- KSn (C2/c): HSE06 hybrid DFT calculated band gap 1.1 eV
- NbBS (P-3m1): r2SCAN meta-GGA formation energy -1.0 eV/atom
- Ba1 O3 Te1 (P21/m): PBE0 volume 19 Å³/atom [experiment: volume = 18.76 Å³/atom (diffraction)]
- Be3HCl5 (Cc): HSE06 hybrid DFT calculated least direct gap 8.00 eV
- KFe3O6 (P6322): r2SCAN+U volume 15 Å³/atom
- intermetallic Eu3Ga2 (C2/c): r2SCAN meta-GGA formation energy -0.5 eV/atom
- PtTe2 (P-3m1): r2SCAN+rVV10 magnetic moment 0.0 μB/atom
- GdLu2ScO6 (P-1): DFT (PBE) largest atomic moment 6.77 μB, magnetisation 0.00 T, lead of parallel spins over the best other order -5 meV per magnetic atom
- Mg2AlTaO6 (magnesium aluminum tantalum oxide) (R3): an optimally tuned hybrid (PBE-based, with a spin-orbit correction) calculated excess of the least direct gap over the band gap, by the optimally tuned hybrid 0.01 eV
- intermetallic Y3Ni (Pnma): DFT (PBE) bulk modulus 51 GPa
- MgCuAs (magnesium copper arsenide) (P-3): r2SCAN meta-GGA density 4.46 g/cm³, energy above competing phases 210 meV/atom, cohesive energy 3.06 eV/atom
- BaTe2 (barium telluride) (I4/mcm): r2SCAN meta-GGA volume 40 Å³/atom
- F2 Li2 Ni3 O3 (I4/mmm): r2SCAN+U largest atomic moment 1.66 μB, magnetisation 0.00 T, lead of parallel spins over the best other order -92 meV per magnetic atom
- K1 Sb1 Se2 Y2 (P-3m1): r2SCAN meta-GGA magnetic moment 0.0 μB/atom
- K2MnBr6 (I4/m): r2SCAN+rVV10 largest atomic moment 3.17 μB, magnetisation 0.00 T, lead of parallel spins over the best other order -3 meV per magnetic atom
- NaFeCrO5 (C2/c): r2SCAN+U volume 12 Å³/atom